Computed values

1. SnBr<sub>2</sub> (C2/m): GW (G0W0@r2SCAN) calculated E<sub>g</sub> (direct) 3.161 eV [experiment: SnBr2 (Pnma): band gap 3.4 eV]
2. K5AgO2S (P4/mmm), on the lattice of K5AuO2S: PBEsol+D3 calculated E<sub>g</sub> (direct) 1.788 eV
3. Cu<sub>2</sub>CrS<sub>4</sub> (I-42m), 8 GPa: DFT (LDA) (remark: doubtful: the gap is so narrow that the bands may be crossed or inverted) calculated E<sub>g</sub> (direct) 0.584 eV
4. BiO<sub>2</sub> (C2/c), +1% [001] uniaxial strain: HISS calculated E<sub>g</sub> (direct) 3.314 eV, elastic strain energy 0.335 meV atom⁻¹, uniaxial stress σ (positive in tension) 0.842 GPa [experiment: unstrained BiO2 (C2/c): band gap 2.0 eV (powder)]
5. AgIn<sub>5</sub>S<sub>8</sub> (P-42m): M05-2X calculated E<sub>g</sub> (direct) 4.118 eV
6. RbLaO<sub>2</sub> (R-3m), using the KLaO<sub>2</sub> cell parameters: hybrid DFT (HSE06) calculated E<sub>g</sub> (direct) 4.702 eV
7. Be<sub>2</sub>PAt (I-42d): N12-SX calculated E<sub>g</sub> (direct) 2.168 eV
8. LiAg<sub>3</sub>I<sub>4</sub> (I-42m), +3% isotropic strain within the (001) plane: hybrid DFT (HSE06) calculated E<sub>g</sub> (direct) 3.005 eV
9. Ag<sub>2</sub>InGaSe<sub>4</sub> (I-4), using the Ag<sub>2</sub>InGaS<sub>4</sub> cell parameters: RS-DDH+SOC calculated E<sub>g</sub> (direct) 1.313 eV [experiment: unstrained AgGa0.5In0.5Se2 (alloy, I-42d): band gap 1.4 eV (optical transmission edge)]
10. ZnTiF<sub>6</sub> (Fm-3m), -1.5% isotropic strain within the (001) plane: r2SCAN50 calculated E<sub>g</sub> (direct) 10.89 eV
11. Pb<sub>4</sub>CdS<sub>3</sub>Se<sub>2</sub> (I4mm): optB88-vdW calculated E<sub>g</sub> (direct) 0.655 eV
12. CdHgZnSe<sub>3</sub> (Cm): hybrid DFT (HSE06) calculated E<sub>g</sub> (direct) 1.081 eV